We ran SevenNet-l3i5 (machine-learned potential) on a (11-20) slab of AlInMgO4 (R3m, No. 160) (6.6 Å slab) and found that its specific surface energy is 1.11 J/m². When a (001) slab of D1a Ni4Mo (3.5 Å slab) is calculated with GGA-PBEsol, the specific surface energy is 2.91 J/m². We ran r²SCAN on the V_As^{0} defect in rocksalt AlAs (54 atoms per supercell) and found that its DOS within ~0.4 eV of EF is 0.260 states/eV per atom. We ran r²SCAN on PdNiSi2 (Pmn21) and found that its enthalpy of formation is -0.44 eV per atom. We ran LDA on a neutral Br-on-Cl antisite (site 1 of 3) in Tl5RbCl5Br (Pmmm) (24-atom cell, from the pure elements) and found that its defect formation energy is 0.11 eV. We ran GGA-PBE on the (001) surface of alpha-Sr2CrO4 (I4/mmm) (12.5 Å film) and found that its DOS within ~0.2 eV of EF is 0.390 states/eV per atom, its spin polarization ratio near the Fermi energy is 97.24 % and its highest spin moment of any atom is 1.725 Bohr magnetons. We ran GGA-PBE on the (110) surface of CsCl-type CsAu (Pm-3m) (12.4 Å film) and found that its valence band maximum below the vacuum level is 3.77 eV. In experiments on CsAu (Pm-3m), the ionisation energy is 4 eV (photoemission threshold). We ran LDA on the (11-20) surface of NiGe (R-3m) (7.0 Å film) and found that its vacuum work function is 4.62 eV. When the V_Te^{0} defect (5-fold site) in LuTe2 (P4/nmm, No. 129) (24 atoms per supercell) is calculated with GGA-PBEsol, the average displacement of first-nearest-neighbor atoms away from the defect site is 0.155 Å and the maximum change in position of a host atom is 0.183 Å. We ran r²SCAN on a (0001) slab of hcp Gd (8.7 Å slab) and found that its vacuum work function is 3.67 eV. In experiments on the (0001) surface of Gd (P63/mmc), the work function is 3.3 eV ((0001) face, 295 K, angle-resolved photoemission with synchrotron radiation). We ran optB86b-vdW on MoWP2I2 (Pmc21, No. 26) and found that its enthalpy of formation is -0.08 eV per atom. When Ga substituting for Zn (site 2 of 2) in MgZn3O4 (I-42m) (1 in 12) is calculated with GGA-PBE, the energy of substitution is -0.10 eV. When a (111) slab of CuAu3 (Pm-3m, No. 221) (11.5 Å slab) is calculated with LDA (remark: doubtful: it includes the strain energy of another functional's geometry), the specific surface energy is 1.27 J/m². When ordered Hf0.5Zr0.5Ru (Fm-3m, No. 225) is calculated with WC, the DOS within ~0.4 eV of EF is 0.326 states/eV per atom. We ran LDA on a (11-20) slab of Al2InSb3 (P3m1, No. 156) (9.0 Å slab) and found that its calculated Eg is 0.85 eV. We ran r²SCAN on a (010) slab of Sn2AgCo (Pmn21, No. 31) (6.9 Å slab) and found that its calculated Eg is 0.00 eV. We ran rev-vdW-DF2 on the Se_i^{0} defect in SiSe2 (Ibam, No. 72) (Si-rich limit, 48-atom supercell) (remark: doubtful: it includes the strain energy of another functional's geometry) and found that its defect formation energy is 1.51 eV. We ran LDA on the Ge_Sb defect in A7 Sb (1 out of 32) (remark: doubtful) and found that its DOS within ~0.4 eV of EF is 0.182 states/eV per atom. When the V_Mg^{0} defect (6-fold site) in Cu2Mg3As2Te (P4/mmm, No. 123) (32-atom supercell, referenced to the pure elements) is calculated with GGA-PBEsol, the defect formation energy is 1.11 eV. We ran MACE-MPA-0 (machine-learned potential) on ordered Hf0.5Zr0.5Si (P21/m, No. 11) and found that its enthalpy of formation is -0.89 eV per atom. When a 2D sheet of ordered SnTe0.5Se0.5 is calculated with LDA, the calculated Eg is 0.36 eV. We ran rev-vdW-DF2 on a (100)-oriented film of WTaGe2Si2 (roughly 8 angstroms thick, using the ordered phase's crystallographic axes, outermost germanium atoms replaced by carbon) and found that its vacuum work function is 4.76 eV. We ran r²SCAN on Zn substituting for Al (site 3 of 4) in Al4BAs4Sb (Cm) (12.5% Zn) and found that its calculated widest band gap in the vicinity of the Fermi level is 0.433 eV and its calculated highest occupied to lowest unoccupied eigenvalue gap is 0.000 eV. We ran revPBE on a (11-20) slab of ZnHgMgS3 (P3m1, No. 156) (4.0 Å slab) and found that its calculated direct band gap is 2.982 eV. We ran MACE-MPA-0 (machine-learned potential) on a (100) slab of MoP2 (C2/m, No. 12) (14.9 Å slab) and found that its specific surface energy is 1.50 J/m². When In5Al2As5Sb2 (R3m) is calculated with LDA, the calculated highest occupied to lowest unoccupied eigenvalue gap is 0.000 eV. We ran r²SCAN on ordered Hf0.75Zr0.25 (Pmm2, No. 25) and found that its DOS within ~0.4 eV of EF is 0.821 states/eV per atom. We ran PBE0@PBE on a (110) slab of B3 ZnO (9.8 Å slab) and found that its valence band maximum below the vacuum level is 7.89 eV. Experimentally, ZnO (P63mc) has an ionisation energy of 7.4 eV. When the V_Cu^{0} defect in GaCu2ScO4 (P-3m1, No. 164) (32 atoms per supercell) is calculated with GGA-PBE, the total spin magnetic moment of the cell is 1 Bohr magnetons and the highest spin moment of any atom is 0.125 Bohr magnetons. We ran r²SCAN on the V_S^{0} defect in ordered TiSe0.5S0.5 (Imm2, No. 44) (32 atoms per supercell) and found that its DOS within ~0.4 eV of EF is 0.396 states/eV per atom. We ran PET-MAD-S 1.6 (machine-learned potential) on AuAgLi3F5 (Imm2, No. 44) (remark: doubtful: the cell and its end members may not have kept one structure) and found that its mixing energy relative to Li3Ag2F5 and Li3Au2F5 in the Immm structure is 18.66 meV per atom. We ran GGA-PBEsol on Zr3Hf2Si2N3 (Immm, No. 71) and found that its enthalpy of formation is -1.10 eV per atom.